| Compound | Symmetry | Theory | Shear modulus of elasticity [GPa] | Modulus of elasticity [GPa] | experiment |
|---|---|---|---|---|---|
| BaZrO3 | I4/mcm | DFT-r2SCAN | 97 | 243 | BaZrO3 (Pm-3m): shear modulus 103 GPa, Young's modulus 243 GPa |
| BaAl2Si2 | Cmcm | DFT-r2SCAN | 34.6 | 87 | - |
| Fe3Rh4In | P4/mmm | DFT-r2SCAN | 82 | 216 | - |
| α-Al2S3 | P61 | DFT-r2SCAN | 26 | 63 | - |
| MgFeGe | P4/nmm | DFT-PBEsol | 53 | 134 | - |
| NiPdCl4 | P2/m | r2SCAN+U | 11 | 28 | - |
| Fr2PtSb2 | Cmcm | r2SCAN+rVV10 | 8 | 20 | - |
| MgVCr2C2 | P63/mmc | DFT-r2SCAN | 103 | 247 | - |
| ScFe3C | Pm-3m | DFT-r2SCAN | 65 | 164 | - |
| Ba5Ta2W2O13 | Cmcm | DFT-r2SCAN | 84 | 214 | - |
| AlW3N5 | Pmn21 | DFT-r2SCAN | 176 | 437 | - |
| Mo2O5 | Pnna | r2SCAN+U | 26 | 65 | - |